Computed values

hybrid DFT (HSE06) gives V2W (space group No. 227) a bulk modulus of 262 GPa.

rVV10 gives SnHfV2S8 (space group P2/m) a bulk modulus of 42 GPa.

PET-OMat-S (machine-learned potential) predicts that InPt2Zn (space group No. 25) has a bulk modulus of 151 GPa.

rVV10 predicts that Mo3WS8 (space group No. 187) has a bulk modulus of 58 GPa.

DFT-PBEsol predicts that Pb3SrSe4 (space group No. 65) has a bulk modulus of 52 GPa.

PET-MAD-S 1.6 (machine-learned potential) gives Pt3BaP (space group No. 99) a bulk modulus of 121 GPa.

SevenNet-0 (machine-learned potential) predicts that AlAgY (space group No. 189) has a bulk modulus of 72 GPa.

hybrid DFT (HSE06) gives AgMoHf2 (space group No. 123) a bulk modulus of 124 GPa.

SevenNet-l3i5 (machine-learned potential) gives SnCdAg2S2Se2 (space group No. 42) a bulk modulus of 46 GPa.

SevenNet-l3i5 (machine-learned potential) gives Pb2BeMgAs4 (space group No. 82) a bulk modulus of 50 GPa.

DFT-PBEsol predicts that Na2KCsS2 (space group No. 99) has a bulk modulus of 24 GPa.

BEEF-vdW gives Pt3KCsSe4 (space group No. 42) a bulk modulus of 16 GPa.

DFT (r2SCAN) predicts that SnIn2Se (space group No. 122) has a bulk modulus of 40 GPa.

hybrid DFT (HSE06) gives SrMgAu2Sn (space group I-4m2) a bulk modulus of 63 GPa.

BLYP gives Al2Hf (space group No. 191) a bulk modulus of 99 GPa.

DFT-PBEsol predicts that Sr3GeN3 (space group No. 148) has a bulk modulus of 69 GPa.

PET-OMAD-S (machine-learned potential) predicts that LiTaO2 (space group P63/mmc) has a bulk modulus of 150 GPa.

DFT-PBEsol predicts that BeRb2O2 (space group No. 139) has a bulk modulus of 31 GPa.

hybrid DFT (HSE06) gives Ir2Si (space group No. 225) a bulk modulus of 283 GPa.

Stillinger-Weber (force field) gives ZnHg2SSe2 (space group No. 156) a bulk modulus of 64 GPa.

EAM (force field) predicts that PtPd2Au (space group P4/mmm) has a bulk modulus of 214 GPa.

DFT-PBEsol gives Zn3Cd2Te5 (space group No. 160) a bulk modulus of 46 GPa.

vdW-DF3-opt1 gives YFI2 (space group No. 194) a bulk modulus of 29 GPa.

DFT-PBEsol gives Ga2SSe2 (space group No. 9) a bulk modulus of 32 GPa.

DFT-PBEsol predicts that Zr2Ir3In2 (space group R-3m) has a bulk modulus of 165 GPa.

PET-OMat-S (machine-learned potential) predicts that CdSiPBi (space group I212121) has a bulk modulus of 47 GPa.

DFT (r2SCAN) gives HgSbO2I (space group No. 11) a bulk modulus of 20 GPa.

DFT-PBEsol gives RuSn (space group Pm-3m) a bulk modulus of 193 GPa.

DFT-PBEsol gives AgScS2 (space group No. 5) a bulk modulus of 72 GPa.

DFT-PBEsol gives copper indium disulfide (space group No. 160) a bulk modulus of 71 GPa. When CuInS2 (I-42d) is measured, the bulk modulus is 75 GPa.

DFT-PBEsol gives La3CuN3 (space group P4/mmm) a bulk modulus of 124 GPa.

MACE-MPA-0+D3(BJ) (machine-learned potential) gives Sb2Se2ICl (space group No. 12) a bulk modulus of 19 GPa.